At the vdW-DF3-opt2 level, TiIrBi in F-43m (on the lattice of TiCoBi) shows a computed band-gap energy of 0.91 eV.
According to MACE-MPA-0 (machine-learned potential), SrCuAgSiSSe3 in P1 has an enthalpy of formation of -0.78 eV atom⁻¹.
At the PET-OMAD-S (machine-learned potential) level, AgGaS2 in Cc shows an incompressibility of 69 GPa. In the lab, AgGaS2 (I-42d) shows a bulk modulus of 72.2 GPa (average of published measurements).
At the PBEsol+DMFT level, BaLaRuO4 in I4mm shows a maximum dynamically screened moment of a d shell in the paramagnetic state of 0.569 μ_B, an instantaneous d-shell moment (maximum over sites) of 1.373 μ_B and a quasiparticle mass renormalisation of 1.910.
At the rev-vdW-DF2 level, Mg2GeO4 in Imma shows a computed band-gap energy of 3.11 eV. In the lab, Mg2GeO4 (spinel, Fd-3m) shows an optical gap of 5.1 eV (film, spectroscopic ellipsometry).
At the MACE-MPA-0 (machine-learned potential) level, ordered Hf0.25Zr0.75O2 in P1 shows a polycrystalline transverse sound velocity of 3.499 km/s and a ΘD (elastic) of 506.8 K.
At the r²SCAN+rVV10 level, In2Se in P-3m1 (-1.5% biaxial strain in (11-20), no Poisson relaxation) shows an electronic density of states near the Fermi level (within about 0.2 eV) of 0.295 states/eV per atom and a Fermi velocity averaged over the Fermi surface of 8.709 10⁵ m/s.
At the revTPSS level, LaAuCo2 in R3m shows an electronic density of states near the Fermi level (within about 0.2 eV) of 0.528 states/eV per atom, a Fermi velocity averaged over the Fermi surface of 3.025 10⁵ m/s, an electron spin polarization in an energy window around EF of -18.73 % and a largest local spin magnetic moment μ_spin of 1.576 μ_B.
At the PBEsol+DMFT level, Ir2RhAl3 in Cmmm (+2% biaxial strain in the (001) plane) shows a computed band-gap energy of 0.00 eV.
According to DFT (r2SCAN), Zr2InN in R3m has an enthalpy of formation of -1.21 eV atom⁻¹.
At the DFT (r2SCAN) level, As2GaN3 in P3m1 shows a V/N of 16.5 A^3/atom.
According to DFT (r2SCAN), Ag2AlBS4 in I-4 ((001) plane strained biaxially by +0.75%) has a V/N of 18.7 A^3/atom.
According to hybrid DFT (HSE06), ScZrCuZn in P4mm (at the lattice parameters of ScZrAuZn) has a computed band-gap energy of 0.00 eV.
According to PET-OMat-S+D3(BJ) (machine-learned potential), KZnAuSe2 in Cmme has a V/N of 25.9 A^3/atom.
According to DFT-LDA, Ba2PSbO6 in Fm-3m has a hole effective mass (harmonic mean over directions) of 0.907 m₀.
At the DFT (r2SCAN) level, B2 CuZn shows an a-axis length of 2.923 Å, a density ρ of 8.572 g/cm³, an average nearest-neighbor distance of 2.531 Å and an avg. distance from Zn to its 8 NNs of 2.531 Å. When it is measured, a = 2.946 Å (CsCl type) and the density is 8.32 g/cm³ (zhanghengite, calculated from X-ray cell).
According to rVV10, HfZr2S6 in C2/m has an incompressibility of 39 GPa.
According to DFT (PBEsol), NbN in I4_1md (remark: doubtful) has a static relative permittivity of 26.8.
At the PET-OMat-S (machine-learned potential) level, TaCr2Mn in F-43m (+2.4% biaxial strain in the (111) plane) shows a V/N of 13.3 A^3/atom.
At the DFT (r2SCAN) level, Ba6NaCd2In3 in Immm shows an electronic density of states near the Fermi level (within about 0.4 eV) of 0.780 states/eV per atom.
According to DFT (r2SCAN), BeZnSe2 in Pna2_1 (at 3 GPa) has an a-axis length of 6.496 Å, a b of 7.553 Å, a c of 6.207 Å, a density ρ of 5.067 g/cm³, an average nearest-neighbor distance of 2.260 Å and a smallest first-neighbour distance of beryllium of 2.204 Å.
According to DFT (PBEsol), La2CuSbS5 in Ima2 has an enthalpy of formation of -1.41 eV atom⁻¹.
According to r²SCANh, In2GaAl3P6 in P31m has a V/N of 22.0 A^3/atom.
At the DFT (PBEsol) level, Ba2TiMnO6 in Fm-3m (remark: not the ground state) shows a minimum optical phonon frequency ω_min at the Γ point (imaginary modes negative) of -53.39 cm-1.
At the PET-OMat-S (machine-learned potential) level, RbIrS2 in R3m shows a Hill shear modulus of 37.88 GPa, a polycrystalline Young's modulus (Hill) of 95.73 GPa, a c11 of 145.3 GPa, a c12 of 44.30 GPa, a c13 of 35.58 GPa and a c33 of 98.29 GPa.
According to TASK, LaNiCu2 in R3m has an electronic density of states near the Fermi level (within about 0.2 eV) of 0.469 states/eV per atom and a Fermi velocity averaged over the Fermi surface of 4.155 10⁵ m/s.
At the DFT (PBEsol) level, BaAgSeF in P4/nmm (+2% uniaxial strain along [100]) shows a ΔE vs. the undeformed cell of 1.918 meV atom⁻¹ and a σ_uniaxial (tensile > 0) of 1.430 GPa.
According to DFT (PBEsol), Al4AsTe3 in I4/mmm has an electronic density of states near the Fermi level (within about 0.2 eV) of 0.309 states/eV per atom, a Hill shear modulus of 32.05 GPa, a polycrystalline Young's modulus (Hill) of 82.78 GPa, a c11 of 136.2 GPa, a c12 of 30.22 GPa and a c13 of 37.50 GPa.
According to SevenNet-0 (machine-learned potential), Zr3BN in R32 has a minimum optical phonon frequency ω_min at the Γ point (imaginary modes negative) of 100.9 cm-1.
According to hybrid DFT (HSE06), AlAsO4 in I-4 (+3% biaxial strain in the (001) plane, other dimensions held) has an average nearest-neighbor distance of 1.687 Å and a maximum distance from O to its first-shell neighbors of 1.748 Å.
According to mBJ, Mg5Se3Te2 in Imm2 has a me* of 0.25 m₀.
According to DFT (r2SCAN), Ti2FeH2 in I4/mmm has a computed band-gap energy of 0.00 eV.